DFT results

- Na₂O (sodium monoxide) (Fd3̄m): DFT-LDA cell volume per atom 39.1 Å^3/atom; vs experimental value: Na2O (Fm-3m): volume 14.25 Å³/atom (diffraction)
- intermetallic ErZrCo₂ (Fm3̄m): DFT (PBEsol) (remark: doubtful) DOS within ~0.2 eV of E_F 1.934 states/eV per atom, average electron speed at the Fermi level 1.338 10⁵ m/s, electron spin polarization in an energy window around E_F -65.65 %
- VRuGa (P63/mmc): PET-OMat-S (machine-learned potential) enthalpy of formation -0.24 eV/atom
- intermetallic TiMnPt₂ (P4/mmm), on the lattice of ZrMnPt2: WC net magnetic moment μ 0.70 μB per atom
- intermetallic CoIn₂Ni₉ (P4/mmm): PBEsol+DMFT highest long-lived on-site d-electron moment in the paramagnetic (PM) phase 1.349 μ_B, instantaneous d-shell moment (maximum over sites) 1.782 μ_B, quasiparticle mass enhancement 2.438
- intermetallic WGa₁₂ (Im3̄), on the lattice of WAl12: DFT (PBEsol) DOS within ~0.4 eV of E_F 0.317 states/eV per atom
- intermetallic FeCoSn (P6₃/mmc): r2SCAN meta-GGA enthalpy of formation 0.18 eV/atom
- AgNCO (R3m): HSE06 hybrid DFT average electron effective mass 0.71 m0